Within full matrix elements in PBEsol, on HSE06's bands, boron nitride (P63/mmc) (carriers: holes) is found to have a hole mobility calculated with full matrix elements of 100 cm² V⁻¹ s⁻¹. Within DFT-r2SCAN, K2SnTe5 (I4/mcm) (temperature: 300) is found to have a lattice contribution to the thermal conductivity at 300 K, maximized over direction (Boltzmann equation, r2SCAN functional) of 0.90 W m-1 K-1, an isotropic average of the lattice thermal conductivity tensor at 300 K without isotopic disorder (phonon Boltzmann equation, r2SCAN meta-GGA) of 0.55 W m-1 K-1, a r2SCAN BTE 4ph share of heat-carrying phonon scattering at T = 300 K of 15.0 %, a thermal-conductivity-weighted median phonon mean free path at 300 K from r2SCAN BTE calculations of 8.5 nm, a BTE-calculated LTC along the a axis at 300 K using r2SCAN of 0.37 W m-1 K-1 and a κL along b at 300 K (r2SCAN, phonon BTE) of 0.37 W m-1 K-1. Within r2SCANh, Sn4GeSbI (Fdd2) is found to have a net magnetization of 0.00 μB per atom. MgZr3N (Pm-3m) was studied in phonons alone in r2SCAN, at 300 K, where its electron MFP at 300 K (r²SCAN, incl. SOC correction if any) equals 5.1 nm and its phonon contribution to the electrical resistivity at 300 K equals 33.14 uOhm cm. Sn5VO3 (P21) was studied in DFT-r2SCAN, where its B0 equals 48 GPa. Within r2SCAN+U, CmVO4 (I41/a) (remark: without scattering by spins) is found to have an a-axis lattice thermal conductivity κ_lat at 600 K (r2SCAN+U, phonon BTE) of 3.31 W m-1 K-1, a lattice thermal conductivity along the b axis at 600 K (BTE, r2SCAN+U) of 3.31 W m-1 K-1, a lattice thermal conductivity along the c axis at 600 K (BTE, r2SCAN+U) of 2.67 W m-1 K-1, a largest principal value of the r2SCAN+U BTE lattice thermal conductivity tensor at 600 K of 3.31 W m-1 K-1 and an orientation-averaged κph at 600 K with all elements monoisotopic (Boltzmann transport, r2SCAN with a Hubbard U correction) of 3.09 W m-1 K-1. Within DFT-r2SCAN, Ir4B3 (Fmm2) is found to have a B0 of 322 GPa. Within DFT-r2SCAN, KNaEuNbO5 (P4/nmm) is found to have a calculated density of 4.86 g/cm³, a decomposition energy ΔEd (compound minus competing phases) of -18 meV per atom and an E_coh per atom of 5.51 eV atom⁻¹. Within Boltzmann equation in r2SCAN, Cs2PbGe (P-42c) (temperature: 300) is found to have a directionally averaged lattice thermal conductivity κL at 300 K from the r2SCAN phonon BTE of 0.17 W m-1 K-1, a lattice thermal conductivity along the least conductive direction at 300 K (BTE, r2SCAN) of 0.15 W m-1 K-1, a ratio of κL in the most conductive direction to that in the least conductive at 300 K (Boltzmann transport, r²SCAN) of 1.12, an average phonon broadening relative to mode frequency at 300 K from the BTE with the r2SCAN functional of 6.94 % and a wave-like tunneling fraction of the lattice thermal conductivity at 300 K from the Boltzmann transport equation with r2SCAN of 53.24 %. AcCrO3 (Pm-3m) was studied in DFT-r2SCAN, where its volume per atom equals 12.2 Å3/atom. Within DFT-r2SCAN, Nd3Th4N7 (R3) (remark: 4f moments left out) is found to have a net magnetization of 0.00 μB per atom. Mg2Ni4SnSb (P4/mmm) was studied in DFT-r2SCAN, where its volume per atom equals 14.2 Å3/atom. Al4SiS8 (I-4m2) was studied in DFT-r2SCAN, where its shear modulus of elasticity equals 25.4 GPa and its elastic modulus equals 63.4 GPa. GeNb3O3Br8F (P1) was studied in DFT-r2SCAN, where its calculated density equals 4.27 g/cm³, its decomposition energy ΔEd (compound minus competing phases) equals 66 meV per atom and its E_coh per atom equals 4.31 eV atom⁻¹. Within DFT-r2SCAN, Be3Ti4N6 (R3m) is found to have a calculated density of 4.55 g/cm³, a decomposition energy ΔEd (compound minus competing phases) of 57 meV per atom, an E_coh per atom of 6.14 eV atom⁻¹ and a DOS at EF of 0.24 per eV per atom. FLiBe (Cmcm) was studied in DFT-r2SCAN, where its volume per atom equals 9.1 Å3/atom. Experiment gives Li2BeF4 (R-3) a volume of 10.82 Å³/atom (diffraction). Within DFT-HSE06, MgGa6SiO12 (R-3) is found to have a calculated direct band gap of 5.00 eV. NaBa2SrTi2Ta2O12 (P-4m2) was studied in DFT-r2SCAN, where its decomposition energy ΔEd (compound minus competing phases) equals 12 meV per atom and its DOS at EF equals 0.20 per eV per atom. Ga4SnO8 (C2/m) was studied in Boltzmann equation in r2SCAN, where its wave-like tunneling fraction of the lattice thermal conductivity at 300 K from the Boltzmann transport equation with r2SCAN equals 2.47 %, its ratio of κL in the most conductive direction to that in the least conductive at 300 K (Boltzmann transport, r²SCAN) equals 2.34, its lattice thermal conductivity along the least conductive direction at 300 K (BTE, r2SCAN) equals 8.68 W m-1 K-1, its average phonon broadening relative to mode frequency at 300 K from the BTE with the r2SCAN functional equals 1.34 % and its directionally averaged lattice thermal conductivity κL at 300 K from the r2SCAN phonon BTE equals 13.79 W m-1 K-1. Within DFT-r2SCAN, ZrNb2C3 (P-3m1) is found to have a logarithmic average phonon frequency ω_log in r2SCAN of 25.0 meV, a London magnetic penetration depth of the defect-free crystal from r2SCAN of 60 nm, a r2SCAN superconducting coherence length in the clean limit of 35 nm, a r2SCAN superconducting gap anisotropy on the Fermi surface of 48 % and a λ⟨ω²⟩ (r2SCAN) of 1204 meV². The (211) surface plane of Co8Sn (I4/mmm) was studied in DFT-r2SCAN, where its specific surface energy equals 1.97 J m⁻². Within DFT-r2SCAN, Rb7Pb7O9(BO3) (R3) is found to have a volume per atom of 23.9 Å3/atom. Within DFT-r2SCAN, NiCuSi4 (P4/mmm) is found to have a B0 of 136 GPa. Within DFT-r2SCAN, AlSnF5 (P212121) is found to have a shear modulus of elasticity of 17 GPa and an elastic modulus of 41 GPa.